Simulation summary

| compound | symmetry | case | method | remark | ω_max(Γ) [cm⁻¹] | measured |
|---|---|---|---|---|---|---|
| trigonal Ge2O6Ti | No. 162 | - | SevenNet-0 (machine-learned potential) | without LO-TO splitting | 682 | - |
| Li2ZnGeTe4 | I-42m | - | PET-MAD-S 1.6 (machine-learned potential) | without LO-TO splitting | 376 | - |
| tetragonal AuLu3Ni2 | No. 123 | - | PBEsol | without LO-TO splitting | 144 | - |
| cubic CaCdCu4 | No. 216 | - | PBEsol | without LO-TO splitting | 260 | - |
| MnNiIrSn | Pmmm | - | PBEsol | without LO-TO splitting | 244 | - |
| wurtzite ZnO | P63mc | -1% uniaxial strain along [1-100] | optB88-vdW | without LO-TO splitting | 553 | unstrained ZnO (P63mc): highest zone-centre phonon 551.7 cm⁻¹ (single crystal, 10 K, inelastic neutron scattering) |
| trigonal C3Si2Ti | No. 156 | +1% equibiaxial strain in (10-10) | r2SCAN | without LO-TO splitting | 814 | - |
| tetragonal BiOSe | No. 139 | pressurized to 4 GPa | PBEsol | without LO-TO splitting | 407 | - |